Q: What does GFN1-xTB (tight binding) give for ordered Mo0.5W0.5SSe [#187] ((1+1) SL) (remark: doubtful: it relaxed to a cell whose proportions differ from the given one's by over 8%)?
A: The C33 is 90.27 GPa, the C44 is 12.03 GPa, the ω_max(Γ) of the simulation cell is 398.0 cm^-1 and the Poisson's ratio (Voigt–Reuss–Hill average) is 0.251.

Task: estimate the PBE result for ordered ZnSe0.25S0.25Te0.5 [#156] ((1+1) SL).
Answer: C33 104.3 GPa and C44 20.64 GPa

Task: estimate the LDA result for tetragonal WSi2 [#139].
Answer: C33 576.3 GPa, C44 215.4 GPa, Poisson's ratio (Voigt–Reuss–Hill average) 0.166, polycrystalline longitudinal sound velocity 7.123 km/s, polycrystalline transverse sound velocity 4.506 km/s and ΘD (elastic) 625.4 K
When WSi2 (I4/mmm) is measured, the C33 is 552.3 GPa, the C44 is 211.6 GPa, the Poisson's ratio is 0.14 and the Debye temperature is 625 K (single crystal, from elastic constants, from pulse-echo elastic constants at room temperature).

Q: What does LDA give for intermetallic PdPtAu2 [#187] ((1+1) SL)?
A: The C33 is 321.7 GPa and the C44 is 31.25 GPa.

Q: What does PBEsol give for ThNBr [#129] (remark: doubtful: it relaxed to a cell whose proportions differ from the given one's by over 8%)?
A: The C33 is 41.24 GPa, the C44 is 36.21 GPa, the Poisson's ratio (Voigt–Reuss–Hill average) is 0.228, the polycrystalline longitudinal sound velocity is 3.572 km/s, the polycrystalline transverse sound velocity is 2.121 km/s and the ΘD (elastic) is 255.2 K.

Q: What does PBEsol give for ordered Mg0.5Cd0.5O [#115]?
A: The C33 is 134.5 GPa, the C44 is 44.82 GPa, the ω_max(Γ) of the simulation cell is 509.8 cm^-1, the Poisson's ratio (Voigt–Reuss–Hill average) is 0.383, the polycrystalline longitudinal sound velocity is 5.472 km/s and the polycrystalline transverse sound velocity is 2.386 km/s.

Task: estimate the r²SCAN result for ordered InP0.5As0.5 [#115].
Answer: C33 90.13 GPa, C44 41.73 GPa, Poisson's ratio (Voigt–Reuss–Hill average) 0.285, Vickers hardness predicted by an empirical model 4.756 GPa, polycrystalline longitudinal sound velocity 4.517 km/s and polycrystalline transverse sound velocity 2.475 km/s

Q: What does GFN1-xTB (tight binding) give for ordered Si0.5Ge0.5C3 [#115] ((1+1) SL)?
A: The C33 is 614.2 GPa, the C44 is 250.8 GPa, the Poisson's ratio (Voigt–Reuss–Hill average) is 0.219, the Vickers hardness predicted by an empirical model is 31.62 GPa, the polycrystalline longitudinal sound velocity is 11.69 km/s and the polycrystalline transverse sound velocity is 7.011 km/s.